Simulation summary

Compound  Symmetry  Case  Theory  Remark  Computed Eg (direct) [eV]  experimental value
GeSi5N8  Pm  +1% biaxial strain in the (001) plane  HSE06@PBE  -  5.699  -
defect chalcopyrite HgGa₂Te₄  -  -  HSE06@PBE  -  1.449  -
MgAg2SiSe4  I-4  -  HSE06@PBE  -  2.136  -
Ga₂TeSe  R3m, No. 160  at p = 1 GPa  HSE06@PBE  -  0.728  GaTe0.5Se0.5 (alloy, monoclinic, C2/m): band gap = 1.8 eV (nanostructure, photoluminescence)
tungsten sulfide (WS₂)  P6₃/mmc, No. 194  under biaxial strain of -1.2% in the (0001) plane  LDA  -  1.987  unstrained WS2 (P63/mmc): smallest direct gap = 1.97 eV (spectroscopic ellipsometry)
Si₅Ge₃  P-43m, No. 215  -  AM05  -  0.417  -
Sr₃SiSe  P3m1, No. 156  -  r²SCANh  -  1.336  -
Zn5S4Te  I-4m2  -  HSE06  -  2.112  -
Ru2GeSi  P21  -1.5% uniaxial strain along [010]  HSE06  doubtful: the step to a band edge, which was taken from another method's bands, may not hold here  0.613  unstrained RuSi0.5Ge0.5 (alloy, P213): band gap = 0.2 eV (electrical transport)
BiSb5Te9  -  sheet, +0.5% uniaxial strain along a shortest lattice vector  WC  -  0.902  -
TiZrO4  P-4m2  -  GW (G0W0@PBE)  -  3.879  TiZrO4 (alloy, Pbcn): band gap = 3.65 eV (diffuse reflectance at room temperature)
GeSi₂N₄  Pm, No. 6  [100] axis strained uniaxially by +1.5%  HSE06@PBE  -  4.996  -
tin platinum selenide (SnPtSe₄)  P2/m, No. 10  +1% equibiaxial strain in (100), other strain components zero  r²SCAN+rVV10  -  0.827  -
alpha-PbO2-type SnO₂  Pbcn, No. 60  at p = 7.5 GPa  HSE06@PBE  -  3.417  SnO2 (Pbcn): band gap = 3.74 eV (film, optical transmission)
Zn3SeTe2  P3m1  -  LDA  -  0.510  -
Hg₃AsSe₄I  P6₃mc, No. 186  at p = 1.5 GPa  RPBE  -  1.588  -